Calculated properties

[HSE06@PBE] Pb2Be2MgS5 (C2/m): calculated direct gap E_g,dir = 1.872 eV
[HSEsol] quartz-type GeO2(0001) slab, 11.6 Å thick layer: calculated direct gap E_g,dir = 5.326 eV; vs observed: bulk GeO2 (hexagonal, quartz type, P3121): band gap 6.6 eV
[LDA] CuI (P4/nmm), sheet, 5 layers: calculated direct gap E_g,dir = 1.484 eV; vs observed: bulk CuI (F-43m): band gap 3.0 eV
[HSE06@PBE] InAlO3(11-20) slab (R3c), 5.2 Å thick layer: calculated direct gap E_g,dir = 3.130 eV
[HSE06@PBE] ZrNF (P2_1/c): calculated direct gap E_g,dir = 4.023 eV
[PBEsol] Ge4SSeTe2(010) slab (Cm), 8.0 Å thick layer: calculated direct gap E_g,dir = 0.675 eV
[HSE06] 2H-AlP(11-20) slab, 9.7 Å thick layer: calculated direct gap E_g,dir = 2.659 eV; vs observed: bulk AlP (zincblende, F-43m): smallest direct gap 3.62 eV (298 K)
[HSE06@PBE] thortveitite-type Mg2As2O7(110) slab, 5.1 Å thick layer (remark: doubtful: the cells may differ in a second way, such as a distortion that only some of them made, so their differences needn't come from the stated change): calculated direct gap E_g,dir = 5.375 eV
[HSE06] PbSnSSe(11-20) slab (R3m), 10.5 Å thick layer: calculated direct gap E_g,dir = 1.090 eV
[PBE0@PBE] Bi2Sb4Se6Te3 (C2/m), 2D slab, 1 layer thick: calculated direct gap E_g,dir = 1.948 eV
[HSE06] ZrTiO4(010) slab (P2/c), 11.0 Å thick layer: calculated direct gap E_g,dir = 4.381 eV; vs observed: bulk ZrTiO4 (alloy, Pbcn): band gap 3.65 eV (diffuse reflectance at room temperature)
[PBEsol] Cd2SeTe(100) slab (P4/nmm), 4.2 Å thick layer: calculated direct gap E_g,dir = 0.521 eV